Computed values

r2SCAN+rVV10 predicts that triclinic C18H14F4N2O2 [#2] has a cell volume per atom of 9.1 Å³/atom. When it is measured, the volume is 9.65 Å³/atom (100 K, diffraction).
r²SCAN gives tetragonal Ti5NbZn4 [#123] a cell volume per atom of 15.9 Å³/atom.
r²SCAN predicts that tetragonal SrLaScO4 [#107] has a cell volume per atom of 14.6 Å³/atom.
r²SCAN gives orthorhombic La3Co2Ge2 [#71] a cell volume per atom of 23.8 Å³/atom.
r²SCAN predicts that monoclinic Na3MnZr2Se6 [#12] has a cell volume per atom of 22.8 Å³/atom.
r²SCAN gives cubic Cs2RbCaF6 [#225] a cell volume per atom of 22.1 Å³/atom.
r²SCAN gives orthorhombic CaYAuSi3 [#69] a cell volume per atom of 20.5 Å³/atom.
r2SCAN+rVV10 gives orthorhombic RbAgCdSe2 [#67] a cell volume per atom of 28.6 Å³/atom.
r²SCAN predicts that tetragonal Ca2PtZn3Ge4 [#115] has a cell volume per atom of 18.9 Å³/atom.
r²SCAN gives rhombohedral Mg6PtAg [#166] a cell volume per atom of 18.4 Å³/atom.
r2SCAN+U+rVV10 gives rhombohedral Na2CaMnCl6 [#146] a cell volume per atom of 24.1 Å³/atom.
r2SCAN+rVV10 gives Ba3CaU2S9 [P-3m1] a cell volume per atom of 28.0 Å³/atom.